MnFe2O4 (Fd-3m) was studied in rigid-ion Morse (force field), where its mean atomic volume equals 11 Å3/atom. When it is measured, the volume is 10.96 Å³/atom (diffraction).
Within PET-OMat-S (machine-learned potential), Th3Ge2 (P4/mbm, no. 127) ((001)-plane biaxial strain: -0.75%) is found to have a mean atomic volume of 26 Å3/atom. When unstrained Th3Ge2 (P4/mbm) is measured, the volume is 26.51 Å³/atom (diffraction).
Within MACE-MPA-0 (machine-learned potential), CaCdO2 (P4/mmm, no. 123) is found to have a mean atomic volume of 15 Å3/atom.
rutile WO2 (P42/mnm) was studied in PET-MAD-S 1.6 (machine-learned potential), where its mean atomic volume equals 11 Å3/atom. When WO2 (P21/c) is measured, the volume is 11.09 Å³/atom (diffraction).